## Ni3B4 (space group Immm)
PBE results
volume: 8 A^3/atom

## monoclinic Ca2YF7 (space group C2/c, No. 15)
r2SCAN results
magnetic moment: 0.0 μB/atom

## TiMo4B15 (space group P-6m2)
PBE results
magnetic moment: 0.0 μB/atom

## CrSn2TaO6 (space group R3)
r2SCAN results
mass per unit volume: 5.71 g cm⁻³
ΔE vs. competing phases: 26 meV/atom
cohesive energy: 5.74 eV/atom

## rhombohedral CrN (space group R-3m, No. 166)
r2SCAN results
magnetic moment: 0.0 μB/atom

## tetragonal UCo4B4 (space group P4_2/nmc, No. 137)
r2SCAN results
maximum local magnetic moment: 1.53 μ_B
saturation magnetic polarisation Js: 0.00 T
modulus of the electron spin polarization P(EF): 0.0 %
magnetic energy difference ΔE = E_other − EFM (lowest-energy other order): -10 meV per magnetic atom

## orthorhombic CuGaSe2 (space group C222, No. 21)
HSE06 results
volume: 22 A^3/atom
experimental value: CuGaSe2 (I-42d): volume 21.76 Å³/atom (293 K, diffraction)

## Y2FeRuO7 (space group Imma)
r2SCAN+U results
volume: 12 A^3/atom